Calculated properties

Mn3Ga2O8 (manganese gallium oxide) in C2/m; r²SCAN+U; shear modulus 64 GPa; Young's modulus 165 GPa
Cd2GeSiAs4 in I-4; r²SCAN+rVV10; lattice thermal conductivity in its best direction at 300 K by the Boltzmann equation in r2SCAN 7.11 W/(m K)
Mn8Ir in I4/mmm; r²SCAN; volume 14.3 Å³ per atom
Fe2P-type Pd2Ge; r²SCAN; ratio of the second-greatest to the greatest of the three principal plasma energies 0.83; share of sunlight that a flat surface absorbs 43 %; transmittance of daylight through a film 200 nm thick 0.00 %; plasmonic quality −ε1/ε2 at 555 nm 0.06; reflectance at 555 nm 59 %; contrast of the reflectance between polarisations at 555 nm 4 points
Na3Cu3P2 (sodium copper phosphide) in R-3m; HSE; calculated band gap 1.00 eV
Sc4Ga2O in I4/mmm; r²SCAN; free path beyond which half of the heat is carried at 300 K by the Boltzmann equation in r2SCAN 20.7 nm; share of the heat-carrying phonons' scattering that is by four-phonon collisions at 300 K by the Boltzmann equation in r2SCAN 14.4 %
LiSrLaF6 (lithium strontium lanthanum fluoride) in P3; HSE06, with r²SCAN's spin-orbit correction; calculated band gap in the photodiode 9.58 eV
B2 YAu in Pm-3m; r²SCAN; volume 23.0 Å³ per atom [lab value: volume 22.54 Å³/atom (diffraction)]
Mg3WO6 (magnesium tungsten oxide) in R-3, temperature: 300; Boltzmann equation in r²SCAN+U; mean lattice thermal conductivity at 300 K by the Boltzmann equation in r2SCAN+U 3.65 W/(m K); lattice thermal conductivity in its worst direction at 300 K by the Boltzmann equation in r2SCAN+U 3.39 W/(m K); ratio of the best direction's lattice thermal conductivity to the worst's at 300 K by the Boltzmann equation in r2SCAN+U 1.12; mean width of the phonons, as a share of their frequency, in r2SCAN+U at 300 K 3.7 %; share of the lattice thermal conductivity that is tunnelling between modes in r2SCAN+U at 300 K 21.71 %
Ba2AlGe2 (barium aluminum germanide) in P42/mmc; r²SCAN; largest atomic moment 0.10 μB; magnetisation 0.00 T; size of the spin polarisation at Fermi level 0.00 %; lead of parallel spins over the best other order -10 meV per magnetic atom
intermetallic Co2Ga3 in P-3m1; r²SCAN (remark: the magnetic order is undecided); net magnetic moment 0.27 μB per atom
KSmGeSe4 in P21; r²SCAN (remark: 4f levels left out); calculated band gap 2.08 eV [lab value: band gap 2.2 eV]
zircon-type terbium chromate(V); HSE (remark: 4f levels left out); calculated band gap 2.02 eV
CdI2-type germanium diiodide in P-3m1; rev-vdW-DF2; net magnetic moment 0.00 μB per atom
La2Al3Sn in P6/mmm; r²SCAN; density 5.03 g/cm³; energy above competing phases 1 meV/atom; cohesive energy 4.28 eV/atom; states at Fermi level 0.42 per eV per atom
Y5GeTe5 in C2/m; r²SCAN, from the optical spectrum; plasma energy of the free electrons 2.68 eV
CdGaAsS in R3m; a thermal average over PBEsol's bands (fitted to HSE06's, with spin-orbit coupling); holes' conductivity mass on HSE06's bands 0.333 mₑ
(100)-oriented intermetallic Nb3Al2 surface in P4/mbm; r²SCAN; surface energy 2.42 J/m²
(01-18)-oriented intermetallic Sc3Rh4Hg surface in R-3m; r²SCAN; work function 4.11 eV
YCu2Ge2 in I4/mmm; r²SCAN; net magnetic moment 0.00 μB per atom
AgCdO2 (silver cadmium oxide) in P-1; HSE; formation energy -0.45 eV per atom
LaCoSiN in P4/nmm; r²SCAN; resistivity at 300 K of a square wire 8 nm wide in r2SCAN, with any correction for spin-orbit coupling 61.2 μΩ cm; Drude lifetime of the electrons at 300 K in r2SCAN, with any correction for spin-orbit coupling 11.4 fs; phonon-limited resistivity at 77 K by Ziman's formula in r2SCAN, with any correction for spin-orbit coupling 3.10 μΩ cm; plasma energy in r2SCAN, with any correction for spin-orbit coupling 3.42 eV; rise of the phonon-limited resistivity with temperature at 300 K in r2SCAN, with any correction for spin-orbit coupling 0.416 % per K; ratio of the highest to the lowest resistivity by direction in r2SCAN, with any correction for spin-orbit coupling 1.19
intermetallic MnFe2Co in F-43m; r²SCAN; calculated band gap 0.00 eV
intermetallic Ca2Rh3Bi5 in Cmc21; Meep, on r²SCAN; wire-grid extinction ratio at 248 nm 27.5 dB; wire-grid transmittance at 248 nm 47 %
Ba3Ga3NbSi2O14 in P321; r²SCANh; static dielectric constant 12.2
Mg3CdSe4 (magnesium cadmium selenide) in P-43m; ensemble Monte Carlo (on r²SCAN's valleys corrected by HSE06); fall of the electrons' velocity between the field of its maximum and twice that field 29 %; maximum drift velocity of electrons 1.78 10⁷ cm/s; field at which electrons reach 90% of their maximum velocity 57 kV/cm; electron mobility along the field by Monte Carlo 380 cm²/(V s); field at the electrons' peak velocity 73 kV/cm; mean energy of electrons at 100 kV/cm 0.697 eV
intermetallic HoNi3Be2 in P6/mmm; r²SCAN; volume 12.0 Å³ per atom
In4AsP3 in Amm2; HSE; lattice thermal conductivity along a at 300 K by the Boltzmann equation in HSE06 43.62 W/(m K); lattice thermal conductivity along b at 300 K by the Boltzmann equation in HSE06 37.78 W/(m K); lattice thermal conductivity along c at 300 K by the Boltzmann equation in HSE06 39.89 W/(m K); free path beyond which half of the heat is carried at 300 K by the Boltzmann equation in HSE06 746.0 nm; mean lattice thermal conductivity with one isotope of each element at 300 K by the Boltzmann equation in HSE06 40.58 W/(m K); share of the heat-carrying phonons' scattering that is by four-phonon collisions at 300 K by the Boltzmann equation in HSE06 25.6 %
Ag2HgSnTe2S2 in C2; r²SCAN+rVV10; volume 28.4 Å³ per atom
NaScHfO4 in Pmc21; r²SCAN; shear modulus 74 GPa; Young's modulus 185 GPa
Hg2GeSiP4 in I-4; r²SCAN+rVV10; density 6.04 g/cm³; energy above competing phases 7 meV/atom; cohesive energy 3.13 eV/atom
Y2InSi2 (yttrium indium silicide) in P4/mbm, spin-orbit: if heavy; phonons alone in r²SCAN, at 300 K; phonon-limited resistivity at 300 K in r2SCAN, with any correction for spin-orbit coupling 30.98 μΩ cm; mean free path of electrons at 300 K in r2SCAN, with any correction for spin-orbit coupling 7.6 nm